DFT results

CuC2N2Te2 in P-1 by rVV10 => density of states within about 0.2 eV of the Fermi energy 0.121 states/eV per atom
tetragonal Cu2 Pb1 Te4 Zn1 in I4̄2m by r2SCAN+SOC => density of states within about 0.2 eV of the Fermi energy 0.239 states/eV per atom
hexagonal Co4 Ni1 Pt1 in P6/mmm, at p = 3 GPa by BLYP => calculated band gap 0.00 eV
CsAuZnSe2 in Cmme by r2SCAN+D4 => calculated band gap 2.24 eV
rhombohedral Ge4 Ni1 Pt3 Ti4 in R3m by r2SCAN => CBM effective mass 2.23 m₀
NiSi in Pmmn, +4.5% shear strain between [010] and [100] by PBEsol => lowest zone-center optical phonon frequency (negative if imaginary) 170.1 cm-1
monoclinic ordered ZnS₀.₆Se₀.₄ in Cm by HSE06 => calculated band gap 2.75 eV
tetragonal Ba1 Ca2 Cu1 Sr1 in P4/mmm by r2SCAN => formation energy per atom 0.01 eV per atom
tetragonal Au2 Cd3 Ir1 in P4/mmm by MACE-MPA-0 (machine-learned potential) (remark: doubtful: it relaxed to a cell whose proportions differ from the given one's by over 8%) => lowest zone-center optical phonon frequency (negative if imaginary) 41.32 cm-1
cubic digold sulfide in Pn3̄m, at p = 2 GPa by PBEsol => volume 23.4 Å3/atom [measured: Au2S (Pn-3m) at ambient pressure: volume = 21.09 Å³/atom (diffraction)]
LaIrNi in P-6m2 by HSE06 => density of states within about 0.2 eV of the Fermi energy 0.329 states/eV per atom, mean carrier speed at the Fermi energy 2.814 10⁵ m/s
triclinic Mg6 O3 S1 Se2 in P1, (100) biaxial strain, ε_∥ = +3%, ε_⊥ = 0 by SevenNet-0 (machine-learned potential) => elastic strain energy 15.17 meV/atom, average in-plane stress (tensile positive) 4.215 GPa
InAl3Sb2As2 in R3m by HSEsol => calculated lowest direct bandgap 0.942 eV, m_h* (harmonic average over directions) 0.185 m₀
tetragonal Hf1 In1 Zn1 Zr1 in I4/mmm by HSE06 => formation energy per atom -0.24 eV per atom
rhombohedral Al1 C1 Hf2 in R3m by SevenNet-0 (machine-learned potential) => elastic stiffness constant C44 43.33 GPa, Poisson's ratio (Voigt–Reuss–Hill average) 0.328, longitudinal wave speed c_L in a polycrystal 4.481 km/s, speed of sound (shear waves, polycrystal) 2.267 km/s, θ_D from elastic constants 295.1 K
BaSnN2 in I-42d by PBEsol => θ_D from elastic constants 282.6 K
tetragonal Al4 Fe1 Mn3 in P4/mmm by r2SCAN (remark: doubtful: it relaxed to a cell whose proportions differ from the given one's by over 8%) => bulk modulus 106 GPa
rhombohedral As2 S6 Ti1 in R3, +1.5% (0001) biaxial strain by BEEF-vdW => elastic strain energy 2.597 meV/atom, average in-plane stress (tensile positive) 1.128 GPa
orthorhombic Li6 Po2 Te1 in Immm by r2SCAN => density 4.436 g/cc, ⟨d_NN⟩ 2.848 Å, length of lattice vector a 4.698 Å, lattice constant b 6.644 Å, lattice parameter c 14.09 Å, average distance between Li and its 4 nearest neighbours 2.876 Å
trigonal O6 Se1 Sn1 Sr1 in P312, in the CaSnSeO₆ lattice by HSE06 => calculated band gap 4.49 eV
ZrTiNb2N2 in Pm, on the lattice of ZrTiMo2N2 by AM05 => density of states within about 0.2 eV of the Fermi energy 0.419 states/eV per atom
tetragonal Br4 Cl2 Rb2 Te1 in I4/m by LDA => volume 29.9 Å3/atom
InFeB2O6 in R-3, -2% uniaxial strain along [11-20] by HSE06 (remark: not the ground state) => largest on-site spin moment 4.235 μB, elastic strain energy 3.431 meV/atom, uniaxial tensile stress (negative in compression) -5.628 GPa
trigonal Cu2 P2 Pb1 Sr1 in P3̄m1 by PBEsol => volume 19.7 Å3/atom
SrSnS2 in P4/mmm by HSE06 => volume 26.0 Å3/atom
trigonal N3 Y2 Zr1 in P3̄m1, at p = 4 GPa by r2SCAN+D3(BJ) => density of states within about 0.2 eV of the Fermi energy 0.178 states/eV per atom
AsPS3 in Pc by r2SCAN+D3(BJ) => average distance between As and its 3 nearest neighbours 2.281 Å, average distance between P and its 3 nearest neighbours 2.132 Å
rhombohedral ordered Rb₂S₀.₅Se₀.₅ in R3̄m by rVV10 => θ_D from elastic constants 145.0 K
tetragonal Be1 Cd1 Te4 Zn2 in P4̄2m by r2SCAN => formation energy per atom -0.51 eV per atom
orthorhombic Ba1 Sc1 Zn4 in Pmmm by PET-OMat-S (machine-learned potential) => bulk modulus 43 GPa
tetragonal Ag1 Br4 Li1 Zn1 in I4̄ by PBEsol => static dielectric constant 5.8
KLiMgTe2 in P3m1 by PBEsol => calculated lowest direct bandgap 1.792 eV